{"compound": "COSe", "space_group": "R3m", "method": "r2SCAN+D3(BJ)", "lowest ω_opt(Γ) (< 0 if imaginary) [cm-1]": 89.16}
{"compound": "CaCuGeH", "space_group": "P4/nmm", "method": "HSE06", "calculated E_gap [eV]": 0.00}
{"compound": "TbOF", "space_group": "P4/nmm", "system": "on the lattice of ErOF", "method": "HSE06", "net spin moment [μ_B/atom]": 2.00}
{"compound": "MgPt6Sn", "space_group": "P4/mmm", "method": "MACE-MPA-0 (machine-learned potential)", "remark": "without LO-TO splitting", "highest phonon wavenumber at q = 0 (without LO–TO splitting) [cm-1]": 266}
{"compound": "VSnO2", "space_group": "R-3m", "method": "HSE06", "net spin moment [μ_B/atom]": 0.49}
{"compound": "CaB2SiS6", "space_group": "P1", "method": "r2SCAN+D4", "remark": "doubtful", "harmonic mean of the directional hole effective masses [m0]": 1.081}
{"compound": "B4NP2As", "space_group": "Pm", "method": "r2SCAN", "mass density [g/cm^3]": 3.796, "mean nearest-neighbor separation [Å]": 1.796, "unit-cell parameter a [Å]": 5.109, "lattice parameter b [Å]": 3.096, "unit-cell parameter c [Å]": 5.370, "∠(a, c) of the conventional cell [deg]": 90.10}
{"compound": "NiPd3Co4", "space_group": "C222", "method": "PBEsol+DMFT", "calculated E_gap [eV]": 0.00}
{"compound": "In3Al3P5Sb", "space_group": "P3m1", "method": "PET-MAD-S 1.6 (machine-learned potential)", "lowest ω_opt(Γ) (< 0 if imaginary) [cm-1]": 31.27}
{"compound": "Sr3Ca2ZnN3Cl3", "space_group": "Cm", "method": "PBEsol", "bulk modulus B [GPa]": 57}
{"compound": "L12 Ni3Ge", "system": "uniaxial strain ∥ [111]: +1.6%, transverse dimensions constant", "method": "r2SCAN", "remark": "without LO-TO splitting", "highest phonon wavenumber at q = 0 (without LO–TO splitting) [cm-1]": 292}
{"compound": "La2Ti4PdRh3", "space_group": "Amm2", "method": "HSE06", "mean atomic volume [Å³/atom]": 20.0}
{"compound": "TiGeSi2O8", "space_group": "Immm", "system": "(001) biaxial strain, ε_∥ = +1.6%, ε_⊥ = 0", "method": "HSE06", "calculated lowest direct bandgap [eV]": 3.458}
{"compound": "TiS", "space_group": "I41md", "method": "LDA", "mean atomic volume [Å³/atom]": 14.0, "measured": "TiS (R-3m): volume 14.86 Å³/atom (diffraction)"}
{"compound": "TlSe-type In0.5Ga0.5Te", "space_group": "I4/mcm", "system": "under biaxial strain of +2% in the (110) plane", "method": "vdW-DF3-opt1", "remark": "doubtful", "lowest ω_opt(Γ) (< 0 if imaginary) [cm-1]": -32.77}
{"compound": "Hf2CAs", "space_group": "R3m", "method": "r2SCAN", "300 K lattice-scattering resistivity in the basal plane [μΩ·cm]": 34.69, "300 K lattice-scattering resistivity along c [μΩ·cm]": 69.22, "dimensionless electron–phonon coupling λ_el-ph": 0.607, "mean free path of electrons at 300 K [nm]": 3.528}
{"compound": "BaGeF4", "space_group": "P4/mmm", "method": "HSE06", "remark": "doubtful: it includes the strain energy of another functional's geometry", "heat of formation [eV per atom]": -2.91}
{"compound": "InB3N3As", "space_group": "P3m1", "method": "PBEsol", "N(E) within ~0.2 eV of E_F [states/eV per atom]": 0.175}
{"compound": "Ba4SrAu2S7O", "space_group": "Cm", "system": "under biaxial strain of +3% in the (100) plane", "method": "r2SCAN", "calculated lowest direct bandgap [eV]": 0.475}
{"compound": "Cs2AgYCl6", "space_group": "Fm-3m", "method": "PBEsol", "remark": "without LO-TO splitting", "highest phonon wavenumber at q = 0 (without LO–TO splitting) [cm-1]": 296}
{"compound": "LaNi2PC", "space_group": "Cmcm", "method": "PBEsol", "mean atomic volume [Å³/atom]": 13.7}
{"compound": "silicon carbide (SiC)", "space_group": "Pnnm", "system": "at p = 3 GPa", "method": "r2SCAN", "unit-cell parameter a [Å]": 5.068, "lattice parameter b [Å]": 5.526, "unit-cell parameter c [Å]": 3.057, "mass density [g/cm^3]": 3.111, "mean nearest-neighbor separation [Å]": 1.746, "shortest C–neighbor distance in the first coordination shell [Å]": 1.604, "measured": "SiC (α (hexagonal), P63mc) at ambient pressure: density 3.211 g/cm³"}
{"compound": "Fe2NiB2", "space_group": "P2/m", "method": "HSE06", "mean atomic volume [Å³/atom]": 9.1}
{"compound": "Bi2Sb2SSeTe4", "space_group": "Cm", "system": "ε_[001] = +2%, uniaxial", "method": "rVV10", "lowest ω_opt(Γ) (< 0 if imaginary) [cm-1]": 34.71}
{"compound": "InGa2Al3As6", "space_group": "P3m1", "method": "GAM", "remark": "doubtful", "direction-averaged optical dielectric constant": 10.80, "long-wavelength index of refraction (isotropic average)": 3.286}
{"compound": "HgZn3S2Se2", "space_group": "Cmm2", "method": "PBEsol", "harmonic mean of the directional hole effective masses [m0]": 0.214, "Hill shear modulus [GPa]": 25.47, "E_Hill [GPa]": 67.82, "Hill-averaged Poisson ratio": 0.331, "speed of sound (longitudinal, polycrystalline) [km s⁻¹]": 4.175, "polycrystalline transverse sound velocity [km s⁻¹]": 2.097}
{"compound": "NiAgAl", "space_group": "Cmcm", "method": "HSE06", "remark": "doubtful: it relaxed to a cell whose proportions differ from the given one's by over 8%", "N(E) within ~0.2 eV of E_F [states/eV per atom]": 0.266}
{"compound": "TiMo3Si2", "space_group": "Fmm2", "method": "vdW-DF3-opt1", "mean atomic volume [Å³/atom]": 14.5}
{"compound": "ordered In0.6Ga0.4N", "space_group": "Imm2", "method": "r2SCAN", "lowest ω_opt(Γ) (< 0 if imaginary) [cm-1]": 83.42, "average lattice thermal conductivity at 300 K [W m⁻¹ K⁻¹]": 59.05, "mean phonon thermal conductivity κ_ph at 300 K, excluding phonon-isotope scattering [W m⁻¹ K⁻¹]": 61.35}
{"compound": "Li2AlIrO4", "space_group": "P2/m", "system": "+2% biaxial strain in the (100) plane", "method": "r2SCAN+SOC", "E_strained − E_unstrained [meV/atom]": 9.221, "⟨σ_∥⟩ (tension positive) [GPa]": 8.046}
{"compound": "CsLi2F3", "space_group": "I4/mmm", "method": "evGW@r2SCAN", "calculated lowest direct bandgap [eV]": 12.47}
{"compound": "ordered CsI2.5Cl0.5", "space_group": "R-3m", "method": "LDA", "remark": "doubtful", "harmonic mean of the directional hole effective masses [m0]": 1.046}